DFT results

compound; space group; system; experiment; functional; remark; result
15R-carborundum; -; (0001) in-plane biaxial strain of +1.5%; unstrained SiC (P3m1): volume 10.34 Å³/atom (diffraction); PET-OMat-S (machine-learned potential); -; atomic volume 10.8 A^3/atom
Mg3FeB8; Cmmm; -; -; PET-OMat-S (machine-learned potential); -; E_form -0.11 eV/atom
AlBe; P-6m2; under 6 GPa pressure; -; LDA; -; relative volume change -5.322 %
S5Se2Sn4Te; Cm; -; -; HSEsol; -; theoretical E_gap 0.62 eV
Ti3Zn; Pmm2; +1.5% biaxial strain in the (001) plane; -; PBEsol; -; "mean density of states in a window of roughly ±0.2 eV centred on EF 1.055 states/eV per atom; mean Fermi speed 1.468 10⁵ m/s; energy relative to the unstrained structure 3.185 meV atom⁻¹; ⟨σ∥⟩ (tension positive) 2.872 GPa"
CoPd2Si6; I4/mmm; -; -; PW91; doubtful: it includes the strain energy of another functional's geometry; E_form -0.24 eV/atom
AsIn2Sb; P-4m2; -; -; LDA; -; E_form -0.13 eV/atom
zinc-blende ZnTe; -; -; band gap 2.26 eV (298 K); GW (G0W0 from PBE); -; theoretical lowest direct band-gap energy E_dir 1.985 eV
BaFe2I2P2; Immm; +1% strain applied along the [100] axis; -; LDA; -; net magnetization 0.32 μB/atom
FeMnPt2; Pmmm; -; -; PBEsol; -; "mean density of states in a window of roughly ±0.4 eV centred on EF 0.685 states/eV per atom; max. atomic spin moment ms 3.392 μB"
face-centered cubic elemental ruthenium; -; -; "Ru (P63/mmc): Debye temperature 600 K (0 K); Ru (hcp, P63/mmc): Poisson's ratio 0.25 (298 K, annealed), longitudinal speed of sound 6534 m/s, or 6.534 km/s, transverse speed of sound 3740 m/s"; PBEsol; -; "elastic stiffness coefficient c44 271.8 GPa; polycrystalline Poisson's ratio ν (Hill average) 0.252; longitudinal wave velocity of the polycrystalline aggregate 7.014 km s⁻¹; transverse acoustic velocity vT in polycrystalline form 4.039 km s⁻¹; Debye characteristic temperature from elastic data 562.5 K"
Hg3O6S; P3121; +2.4% biaxial (0001) strain at constant perpendicular cell length; -; r²SCAN+D3(BJ); -; "mean NN distance 1.808 angstrom; shortest O–neighbor distance in the first coordination shell 1.477 angstrom; longest O bond length in the first coordination shell 2.169 angstrom"
PdPtS2Se2; P21/c; -; -; PBE; doubtful: it relaxed to a cell whose proportions differ from the given one's by over 8%; reciprocal of the direction-averaged inverse hole effective mass 1.180 m_e
Cd4PbSe5; Imm2; -; -; MACE-MPA-0 (machine-learned potential); -; E_form -0.57 eV/atom
Ga5AlN5P; P3m1; -; -; PBE+D3; -; atomic volume 12.8 A^3/atom
α-quartz silicon(IV) oxide; -; -; volume 12.62 Å³/atom (diffraction); Vashishta (force field); -; atomic volume 12.6 A^3/atom
half-Heusler BiNiY; -; -; -; PBEsol; -; atomic volume 21.7 A^3/atom
C5HfNb4; R-3m; +2.4% biaxial (0001) strain at constant perpendicular cell length; -; PBE; -; "energy relative to the unstrained structure 26.53 meV atom⁻¹; ⟨σ∥⟩ (tension positive) 14.89 GPa"
Ba2NbO6Ru; P4/mmm; under 1.5 GPa pressure; -; optB88-vdW; -; theoretical E_gap 0.00 eV
Hf2N5Ti3; R-3m; -; -; PBEsol; -; "a 3.066 angstrom; unit-cell parameter c 37.37 angstrom; crystallographic density Dx 9.341 g/cm³; mean NN distance 2.156 angstrom; shortest Hf–neighbor distance in the first coordination shell 2.201 angstrom; longest Hf bond length in the first coordination shell 2.221 angstrom"
Ni3O7Sr2Y; Pmm2; -; -; r2SCAN; -; max. atomic spin moment ms 1.460 μB
Pb7S4Se4Sn; Cmmm; -; -; PBEsol; -; "a 8.456 angstrom; b 16.89 angstrom; unit-cell parameter c 6.010 angstrom; crystallographic density Dx 7.788 g/cm³; mean NN distance 2.971 angstrom; shortest Pb–neighbor distance in the first coordination shell 2.979 angstrom"
TaS2 (tantalum disulphide); -; 2D slab, biaxial strain ε∥ = +1%; -; WC; -; "mean density of states in a window of roughly ±0.2 eV centred on EF 0.513 states/eV per atom; energy relative to the unstrained structure 2.300 meV atom⁻¹; average in-plane stress (tensile positive) 1.187 N/m"
HfSe8Ti2Zr; C222; (010) in-plane biaxial strain of -0.75%; -; PBEsol; -; atomic volume 23.0 A^3/atom
HfSeS; P-3m1; +3% biaxial strain in the (0001) plane; -; PBE+D3(BJ); -; electron effective mass m* 0.60 m_e
GeO4Si; C2; -4.5% [001] uniaxial strain, lateral dimensions fixed; -; PBE; -; "energy relative to the unstrained structure 6.783 meV atom⁻¹; stress along the uniaxial loading direction (positive for tension) -2.919 GPa"
CdSeTeZn; Pm; (001) in-plane biaxial strain of +1%; -; HSE06@PBE; -; theoretical lowest direct band-gap energy E_dir 1.321 eV
Se7TeZn8; R3m; -; -; PBEsol; -; theoretical lowest direct band-gap energy E_dir 0.372 eV
HfTiO4; I41/a; -; -; PBEsol; -; atomic volume 10.4 A^3/atom
SnGeSb4Te8; Cm; +2% uniaxial strain along [001]; -; PBE; -; "a 13.78 angstrom; b 6.149 angstrom; unit-cell parameter c 12.69 angstrom; crystallographic density Dx 5.748 g/cm³; mean NN distance 2.873 angstrom; shortest Sn–neighbor distance in the first coordination shell 2.912 angstrom"
GeO8Si3; C2/m; (100) in-plane biaxial strain of +1.5%; -; PBE; -; "reciprocal of the direction-averaged inverse hole effective mass 1.311 m_e; ⟨σ∥⟩ (tension positive) 7.635 GPa"
MoCu; P4/mmm; -; -; r2SCAN; -; lowest optical phonon frequency at Γ (imaginary shown as negative) 163.5 1/cm